SnGe3 [#42]; PET-OMAD-S (machine-learned potential); volume: 27 Å^3/atom
AlB2P2Sb [#156]; SevenNet-0 (machine-learned potential); volume: 17 Å^3/atom
HfZrO4 [I41/a]; r2SCAN+SOC; volume: 11 Å^3/atom
Ta6NbHfSi8 [#38]; PET-OMat-S (machine-learned potential); volume: 16 Å^3/atom
Si3GeO8 [P3m1]; MACE-MPA-0+D3(BJ) (machine-learned potential); volume: 18 Å^3/atom
Zn2STe [#156]; PET-OMAD-S (machine-learned potential); volume: 23 Å^3/atom
GeSb2STe3 [R3m]; rev-vdW-DF2; volume: 29 Å^3/atom
GeSiO4 [Cmmm]; vdW-DF-cx; volume: 9 Å^3/atom
Cu [Fm-3m]; SevenNet-l3i5 (machine-learned potential); volume: 12 Å^3/atom; vs experiment: volume = 11.81 Å³/atom (diffraction)
LaRhSi3 [I4mm]; MACE-MPA-0 (machine-learned potential); volume: 18 Å^3/atom
WVCN [#160]; PBE; volume: 10 Å^3/atom
TiTa [#221]; MACE-MPA-0 (machine-learned potential); volume: 17 Å^3/atom
In2Sn2Se5 [#8]; PBEsol; volume: 26 Å^3/atom
rock-salt AgCl [#225]; SevenNet-0 (machine-learned potential); volume: 22 Å^3/atom; vs experiment: volume = 21.33 Å³/atom (diffraction)
Y3Lu2AlO9 [P31m]; PBE; volume: 13 Å^3/atom
NiCaGeH [#129]; PBE; volume: 16 Å^3/atom; vs experiment: volume = 15.52 Å³/atom (diffraction)